According to r²SCAN, a Sc dopant on a Ca site (Sc$_\text{Ca}$) in tetragonal CaCsP in P4/nmm, tetragonal (1-in-8 replacement) has a theoretical widest band gap in the vicinity of the Fermi level of 1.831 eV and a theoretical energy gap between occupied and unoccupied states of 0.000 eV. At the r²SCAN level, Au substituting for Sb in rhombohedral Sb in R-3m (3.12% Au) shows an a of 4.298 Å, a lattice constant c of 11.57 Å, a doped-site bond distance d$_{avg}$, averaged over the 6 nearest neighbours of 2.982 Å and a volumetric strain based on volume per atom of -2.328 %. According to PBEsol, monoclinic NiCoFe$_2$ in Cm, monoclinic has a density of states N(E) averaged over approximately E$_F$ ± 0.4 eV of 1.368 states/eV per atom, an electron spin polarization in an energy window around E$_F$ of -26.27 % and a maximum local spin moment of 2.432 μ_B. According to r²SCAN, an Al dopant on a Si site (Al$_\text{Si}$) in monoclinic Pt$_3$Si (1-in-8 replacement) has an a of 7.728 Å, a lattice parameter b of 7.835 Å, a lattice constant c of 5.407 Å, a doped-site bond distance d$_{avg}$, averaged over the 6 nearest neighbours of 2.509 Å and a volumetric strain based on volume per atom of -0.096 %. According to r²SCAN, a neutral Cu vacancy defect (Vac$_\text{Cu}$) (9-fold site) in hexagonal CuLaMg in P$\bar{6}$2m, hexagonal (supercell size: 27 atoms, reference: pure elements) has an E$_{form}$ of 0.71 eV. According to HSE06, a (100) slab of tetragonal Ni$_2$PtCo in I4/mmm, tetragonal (t$_{film}$ = 5.4 Å) has an electron spin polarization in an energy window around E$_F$ of -14.06 % and a maximum local spin moment of 2.390 μ_B. At the PBEsol level, a Cl dopant on a Br site (Cl$_\text{Br}$) (next to 3 Mn) in a sheet of Mn$_2$PbBr$_6$ (1-in-18 replacement) shows a cell spin magnetic moment of 30 μ_B and a maximum local spin moment of 4.486 μ_B. At the HISS level, a (110) slab of cubic IrMn$_2$Si in F$\bar{4}$3m, cubic (t$_{film}$ = 6.1 Å) shows a magnetic moment per atom of 2.08 μB/atom. According to r²SCAN, a sheet of CaOBr in C2/m (3 layers) has an E$_{vac}$ − E$_{CBM}$ of 4.16 eV. At the r2SCAN+D3(BJ) level, an isolated sheet of hexagonal ordered GaTe$_{0.5}$Se$_{0.5}$ in P6$_3$mc, hexagonal (2L) (remark: doubtful) shows an E$_{vac}$ − E$_{CBM}$ of 4.35 eV. According to TM, a Mn dopant on an Al site (Mn$_\text{Al}$) (site 2 of 3) in monoclinic Al$_3$Ga$_4$N$_7$ in Cm, monoclinic (dopant: Mn, 11.1%) has a cell spin magnetic moment of 4.002 μ_B and a maximum local spin moment of 3.452 μ_B. At the HSE06 level, a (010) slab of monoclinic VAgSrTe$_3$ in P2$_1$/m, monoclinic (t$_{film}$ = 8.4 Å) shows a maximum local spin moment of 2.178 μ_B. At the r2SCAN-L level, trigonal Co$_2$Cu$_2$In$_3$Sb$_3$ in P3m1, trigonal shows a density of states N(E) averaged over approximately E$_F$ ± 0.4 eV of 0.474 states/eV per atom. At the PBEsol level, the neutral Vac_{As} defect in GaAsS3Se in P1 (36-atom cell, chemical potentials of the pure elements) shows an E$_{form}$ of 1.60 eV. According to mBEEF, S substituting for O (next to 1 Te) in Bi6TeO12 in R-3 (1 in 24) has a theoretical widest band gap in the vicinity of the Fermi level of 2.536 eV and a theoretical energy gap between occupied and unoccupied states of 2.536 eV. According to r²SCAN, the (101) surface of V5Mo4Rh in P4/mmm (5.9 Å film) has a mean nearest-neighbor separation of 2.456 Å, a geometric slab thickness excluding atomic radii of 4.949 Å and a min. internuclear distance of 2.387 Å. At the DD-r2SCANH level, a Te dopant on a Br site (Te$_\text{Br}$) in triclinic PdSe$_6$Br$_2$ in P$\bar{1}$, triclinic (1-in-6 replacement) shows a theoretical energy gap between occupied and unoccupied states of 0.700 eV, a cell spin magnetic moment of 1 μ_B and a maximum local spin moment of 0.325 μ_B. At the PBEsol level, monoclinic La$_2$C$_2$O in C2/c, monoclinic shows a Debye characteristic temperature from elastic data of 280.0 K. According to HSEsol, orthorhombic GaInTe$_3$ in Cmc2$_1$, orthorhombic has a theoretical E$_{gap}$ of 0.98 eV. At the LDA level, a neutral interstitial H atom (H$_\text{i}$) in tetragonal AgSc$_3$Mg$_2$ in P4/mmm, tetragonal (24-atom host supercell) shows a density of states N(E) averaged over approximately E$_F$ ± 0.4 eV of 1.069 states/eV per atom. At the optB88-vdW level, an isolated sheet of rhombohedral HfSn$_2$SiO$_6$ in R3, rhombohedral (4L) (remark: doubtful) shows a VBM depth below vacuum of 4.50 eV. At the PBEsol level, hexagonal Ga$_3$NiRh$_2$Hf$_3$ in P$\bar{6}$2m, hexagonal (remark: without LO-TO splitting) shows a highest phonon wavenumber at q = 0 (without LO–TO splitting) of 226 1/cm. According to LDA, the (010) surface of Rb2ZrCl4Br2 in C2/m (10.9 Å film) has an E$_{vac}$ − E$_{CBM}$ of 3.97 eV. Experiment gives Mg2GeO4 (Fd-3m) a refractive index of 1.768 (spinel, at 589 nm). At the PBEsol level, gamma-magnesium orthogermanate shows a direction-averaged optical dielectric constant of 3.380, a mean long-wavelength refractive index of 1.839 and a birefringence (n$_e$ − n$_o$) of 0.000. When PtCo (P4/mmm) is measured, the saturation moment per atom is 1.2 μB (magnetization). At the r²SCAN level, monoclinic PtCo in P2$_1$/m, monoclinic shows a magnetic moment per atom of 1.23 μB/atom. At the PBEsol level, a (11$\bar{2}$0) slab of trigonal SrLi$_2$Se$_2$ in P$\bar{3}$m1, trigonal (t$_{film}$ = 8.6 Å) shows a theoretical E$_{gap}$ of 2.70 eV. At the mBEEF level, an Al dopant on a Zn site (Al$_\text{Zn}$) (site 1 of 2) in trigonal Zn$_2$Hg$_3$CdS$_6$ in P3m1, trigonal (dopant: Al, 12.5%) shows a theoretical widest band gap in the vicinity of the Fermi level of 0.599 eV and a theoretical energy gap between occupied and unoccupied states of 0.000 eV. At the PBEsol level, a Co dopant on an Al site (Co$_\text{Al}$) (next to 8 Al and 4 Ti) in tetragonal Al$_2$Ti in I4$_1$/amd, tetragonal (1-in-16 replacement) shows a density of states N(E) averaged over approximately E$_F$ ± 0.4 eV of 0.541 states/eV per atom. At the PET-OMAD-S (machine-learned potential) level, monoclinic Au$_3$Ag$_2$MgCa in C2, monoclinic shows a shear modulus (VRH average) of 29.01 GPa, a Young's modulus (Voigt–Reuss–Hill average) of 78.50 GPa, a frequency of the highest optical mode at Γ in the computed cell of 293.2 1/cm, an excess enthalpy over a mechanical mixture of I$\bar{4}$m2 CaMgAg$_5$ and I$\bar{4}$m2 CaMgAu$_5$ of -35.74 meV per atom, a Poisson's ratio from the Hill-averaged bulk and shear moduli of 0.353 and an aggregate compressional wave velocity V$_P$ of 3.420 km/s. At the rev-vdW-DF2 level, monoclinic Pb$_2$SnCd$_3$As$_3$Sb$_3$ in Cm, monoclinic shows a density of states N(E) averaged over approximately E$_F$ ± 0.4 eV of 0.184 states/eV per atom. At the HSE06 level, MgLa3Ce3Sn in P-4m2 shows a density of states N(E) averaged over approximately E$_F$ ± 0.4 eV of 0.806 states/eV per atom, an electron spin polarization in an energy window around E$_F$ of 0.04 % and a maximum local spin moment of 1.203 μ_B. At the PBEsol level, the (10-10) surface of VMoF6 in R-3 (7.4 Å film) shows a surface energy γ of 0.88 J/m².